DFT results

LiScSeS in P$\bar{6}$m2, #187, 1:1 superlattice / PET-MAD-S 1.6 (machine-learned potential) / cell volume per atom: 22 A^3/atom
tin(IV) sulfide (SnS$_2$), ultrathin sheet / PBEsol+D3 / theoretical direct band gap: 1.823 eV
ScBN$_2$ in P3m1, #156 / PBEsol / mass density: 3.481 g/cc / mean nearest-neighbour distance: 1.688 Å / lattice parameter along the a axis: 3.044 Å / cell length c: 4.980 Å / average distance between Sc and its 4 nearest neighbours: 2.008 Å
Sb$_2$Se$_2$Te, ultrathin sheet / HSE06@PBE / theoretical electronic band gap: 1.1 eV
Y$_4$AlGaN$_6$ in P$\bar{3}$m1, #164, 1:1 superlattice / HSE06@PBE / theoretical electronic band gap: 1.8 eV
Zn3CdSeSTe2 in P3m1, #156, 2 + 2 superlattice / LDA / cell volume per atom: 25 A^3/atom
Fe2TeSeS2 in Pm, No. 6, 2 + 2 superlattice / GW (G0W0@PBEsol) / theoretical electronic band gap: 0.7 eV
BaNi$_2$AsP in Cmmm, #65, 1:1 superlattice / PBE / near-Fermi-level density of states (DOS, window half-width ≈ 0.4 eV): 0.690 states/eV per atom
Mg$_2$ZnCdHg$_2$Te$_6$ in Pmn2$_1$, #31, 2:2 superlattice / r2SCAN / mass density: 5.727 g/cc / mean nearest-neighbour distance: 2.763 Å / lattice parameter along the a axis: 4.571 Å / b lattice parameter: 9.194 Å / cell length c: 19.23 Å / average distance between Cd and its 4 nearest neighbours: 2.834 Å
CoNiAgCuSn$_4$ in P2/m, #10, 1:1 superlattice / PET-OMat-S (machine-learned potential) / isotropic shear modulus μ (Hill approximation): 24.89 GPa / VRH Young's modulus: 68.04 GPa / maximum phonon frequency at Γ (simulation cell): 242.2 cm⁻¹
Na$_2$TaNbO$_6$ in Pmm2, #25, 1:1 superlattice / rSCAN (remark: doubtful) / hole effective mass m$_h$* harmonically averaged over directions: 1.614 m₀
anatase hafnium dioxide in I4$_1$/amd, #141 / PET-OMat-S (machine-learned potential) / cell volume per atom: 14 A^3/atom [expt.: HfO2 (P21/c): volume = 11.53 Å³/atom (diffraction)]
lanthanum yttriate (LaYO$_3$) in P$\bar{3}$m1, #164, 2:2 superlattice / PBE (remark: doubtful) / hole effective mass m$_h$* harmonically averaged over directions: 3.398 m₀
MnNi$_3$Zn$_4$ in P4/mmm, #123 / MACE-MPA-0 (machine-learned potential) / B$_0$: 131 GPa
iridium dioxide (IrO$_2$), ultrathin sheet / PBEsol / WF: 6.4 eV
MoSTe in R3m / PBE+D3(BJ) / heat of formation: -0.6 eV/atom
TaNbSe2Te2 in P3m1 / rev-vdW-DF2 (remark: doubtful: the average over energy may be far from the value at the Fermi level itself, and can even change the other way) / near-Fermi-level density of states (DOS, window half-width ≈ 0.4 eV): 0.753 states/eV per atom
CuAgPdSn in Pm, 1 + 1 superlattice / PBEsol / heat of formation: -0.2 eV/atom
Cr$_2$S$_2$Se, ultrathin sheet, bilayer, 0° twist, S over deeper-lying S / LDA / magnetic moment: 0.8 μ_B/atom
ZrTiCl$_2$F$_2$ in P$\bar{3}$m1, #164, 2:2 superlattice / LDA / cell volume per atom: 20 A^3/atom
Ge$_2$SbScSe$_5$, ultrathin sheet, bilayer, parallel stacking, Se over Se / rev-vdW-DF2 / theoretical electronic band gap: 0.0 eV
SnGeSi$_6$ in P3m1, #156, 2:2 superlattice / LDA / near-Fermi-level density of states (DOS, window half-width ≈ 0.4 eV): 0.115 states/eV per atom
MgSiS$_3$ in Cc, #9 / PET-OMAD-S+D3(BJ) (machine-learned potential) / B$_0$: 32 GPa
TaNbCN in P3m1, 4 + 4 superlattice / r2SCAN / near-Fermi-level density of states (DOS, window half-width ≈ 0.4 eV): 0.327 states/eV per atom
NaBiSe$_2$ in P3m1, #156 / PBE / heat of formation: -0.6 eV/atom
TaNbCS in Imm2, #44 / PET-OMAD-S (machine-learned potential) / isotropic shear modulus μ (Hill approximation): 141.8 GPa / VRH Young's modulus: 354.4 GPa / maximum phonon frequency at Γ (simulation cell): 538.0 cm⁻¹ / ν (Hill average): 0.250 / v$_L$ (polycrystal): 6.500 km s⁻¹ / polycrystalline transverse sound velocity: 3.754 km s⁻¹
CsCl-type LiAg in Pm-3m / PBEsol / ν (Hill average): 0.367
PbHgTe$_2$, ultrathin sheet, 2L, parallel, top-layer Te over bottom-layer Hg / rev-vdW-DF2 (remark: doubtful) / ionisation energy: 5.3 eV
Ru2Cu2NbTaTi2 in Pmmm, #47, 1 + 1 superlattice / PBEsol / cell volume per atom: 15 A^3/atom
cadmium(II) bromide (CdBr$_2$), ultrathin sheet, bilayer, 180° twist, Br on top of Br / r2SCAN+D3(BJ) / ionisation energy: 7.6 eV
PtNiSe2, sheet, two layers, turned 180°, Se over Se / rSCAN (remark: doubtful) / WF: 5.4 eV
ScVSiGe in Pm, 1 + 1 superlattice / WC / heat of formation: -0.6 eV/atom